Computed values

monoclinic In3CuK2Se6 (C2/c) by vdW-DF2 -> calculated lowest direct bandgap 0.41 eV
1T-zirconium(IV) sulfide, based on the r²SCAN-rVV10 crystal structure by G0W0@r²SCAN -> calculated lowest direct bandgap 2.68 eV
CsCl-type caesium bromide, based on the r²SCAN-rVV10 crystal structure by QSGW with the vertex -> calculated lowest direct bandgap 7.57 eV [lab value: band gap 7.3 eV]
tetragonal bismuthyl bromide, based on the r²SCAN-rVV10 crystal structure by LC-ωPBE -> calculated lowest direct bandgap 8.05 eV [lab value: smallest direct gap 3.0 eV (293 K, optical absorption)]
BaV2O6·H2O (P212121), on the r2SCAN structure by r²SCANh -> calculated lowest direct bandgap 4.45 eV
cubic bismuth orthosilicate (I-43d) by HSE -> calculated lowest direct bandgap 5.45 eV [lab value: optical gap 4.35 eV (single crystal, transmission cut-off wavelength)]
monoclinic Bi7O5F11 (C2), with r2SCAN cell and atomic positions by QSGW with the vertex -> calculated lowest direct bandgap 6.86 eV [lab value: band gap 4.05 eV (UV-vis diffuse reflectance)]
tetragonal Sn2ZnSr2OS6 (P-421m), with r2SCAN cell and atomic positions by B3LYP -> calculated lowest direct bandgap 3.43 eV [lab value: band gap 3.52 eV]